vdW-DF-cx gives Cd$_2$YSbO$_6$ (R3) a hole mass (harmonic mean over directions) of 3.160 m_e. PET-OMAD-S (machine-learned potential) predicts that tetragonal zirconium oxide (at 20 GPa) has a bulk modulus of 288 GPa. As measured, ZrO2 (P21/c) has a bulk modulus of 159 GPa (powder, 298 K, synchrotron X-ray diffraction under hydrostatic pressure). r2SCAN meta-GGA predicts that TiNi$_2$Si (P6$_3$/mmc) has a density of 6.499 g/cm³, a mean distance to the nearest neighbour of 2.379 Å, a lattice constant a of 3.864 Å, a lattice constant c of 7.641 Å and a mean distance from the Ti site to its 8 nearest neighbours of 2.563 Å. PET-OMAD-S (machine-learned potential) predicts that Ca$_2$MgNSb (P4/mmm) has a volume of 20.2 Å³ per atom. HISS gives VNi$_3$ (Fmmm) a calculated band gap of 0.00 eV. MS-B86bl gives TiW (Amm2) a density of states within about 0.2 eV of the Fermi level of 1.073 states/eV per atom. r2SCAN meta-GGA gives Zr$_3$Rh$_2$PdAl$_3$ (P$\bar{6}$2m) a formation energy of -0.90 eV per atom. LAK predicts that In$_2$GaAlP$_4$ (Pm) has a volume of 23.7 Å³ per atom. r2SCAN meta-GGA gives HfRuRhGa (F$\bar{4}$3m) (+1.5% biaxial strain in the (001) plane) a density of states within about 0.2 eV of the Fermi level of 0.099 states/eV per atom, an energy relative to the unstrained cell of 7.949 meV/atom and a mean in-plane stress, positive in tension of 5.574 GPa. DFT-LDA gives SnSi3 (P-6m2) a density of states within about 0.2 eV of the Fermi level of 0.116 states/eV per atom. DFT (PBEsol) gives Sr2ZrTiO6 (C2/m) a bulk modulus of 170 GPa. PET-OMAD-S (machine-learned potential) predicts that B2NP (P3m1) (at 8 GPa) has a volume of 8.4 Å³ per atom. r2SCAN meta-GGA predicts that ZnCdOS (Cc) has a volume of 17.5 Å³ per atom. r2SCAN meta-GGA predicts that CsNaLiTaS$_4$ (I$\bar{4}$) (at 1 GPa) has a lowest optical phonon at the zone centre (negative if imaginary) of 53.59 cm⁻¹, a mean electronic relative permittivity of 3.897, a long-wavelength refractive index (mean over directions) of 1.974 and a birefringence (extraordinary less ordinary index) of 0.040. DFT-LDA predicts that Ac$_4$N$_2$O$_2$BrCl (C222) has a volume of 22.7 Å³ per atom. PBEsol+DMFT predicts that Hf$_2$Ti$_2$CN$_3$ (Pmmm) has a largest lasting moment of a d shell in the paramagnet of 0.085 μB, a largest instantaneous moment of a d shell of 1.463 μB and a mass enhancement of the quasiparticles of 1.131. SevenNet-l3i5+D3(BJ) (machine-learned potential) predicts that LaY3O4F4 (I4mm) has a volume of 14.2 Å³ per atom. SCAN predicts that NbPdGe (P-6m2) has a density of states within about 0.2 eV of the Fermi level of 0.678 states/eV per atom. r2SCAN meta-GGA gives hcp elemental silver (P6$_3$/mmc) a volume of 17.3 Å³ per atom. In experiments on Ag (P63/mmc), the volume is 17.81 Å³/atom (diffraction). DFT (PBEsol) gives LiTlS (P3m1) a static dielectric constant of 15.6. rVV10 predicts that HfMoSe₂Te₂ (#187) (remark: without LO-TO splitting) has a highest zone-center phonon frequency of 297 cm⁻¹. r2SCAN+SOC predicts that La$_2$Cr$_2$O$_3$Se$_2$ (I4/mmm) (remark: not the ground state) has a net magnetic moment of 0.89 μB per atom. r2SCAN meta-GGA gives Al$_6$WO$_{12}$ (R$\bar{3}$) (at 4 GPa) a volume of 8.9 Å³ per atom. r2SCAN meta-GGA gives CaSn$_2$S$_3$ (I4/mmm) (+1% uniaxial strain along [100]) an energy relative to the unstrained cell of 0.498 meV/atom and a uniaxial stress, positive in tension of 0.770 GPa. r2SCAN meta-GGA predicts that Ba$_3$Mg$_2$Cu$_2$P$_4$ (P$\bar{3}$m1) (remark: doubtful: the gap is so narrow that the bands may be inverted) has a mean electron effective mass of 0.68 electron masses. HISS predicts that SnC (tin carbide) (Cm) has a calculated band gap of 0.00 eV. HSE06 hybrid DFT predicts that Pb4CdSTe4 (R3m) has a calculated band gap of 0.86 eV. optB86b-vdW predicts that Ba$_2$CaMoO$_6$ (C2/m) (remark: doubtful: it includes the strain energy of another functional's geometry) has a formation energy of -2.98 eV per atom. r2SCAN meta-GGA gives InGa$_2$As$_3$ (Imm2) a volume of 24.5 Å³ per atom. DFT-LDA predicts that Li2InCl3 (Immm) has a mean electron effective mass of 0.57 electron masses. PET-OMat-S (machine-learned potential) predicts that rock-salt InP (Fm-3m) (-0.75% uniaxial strain along [111]) (remark: without LO-TO splitting) has a highest zone-center phonon frequency of 135 cm⁻¹. Measurements on unstrained InP (zinc blende (B3), F-43m) find a highest zone-centre phonon of 306.9 cm⁻¹ (confocal micro-Raman). DFT (PBEsol) gives HfRh$_2$Pt (P4/mmm) (on the lattice of HfRh2Ni) a density of states within about 0.2 eV of the Fermi level of 0.547 states/eV per atom and a mean Fermi velocity of 5.403 10⁵ m/s.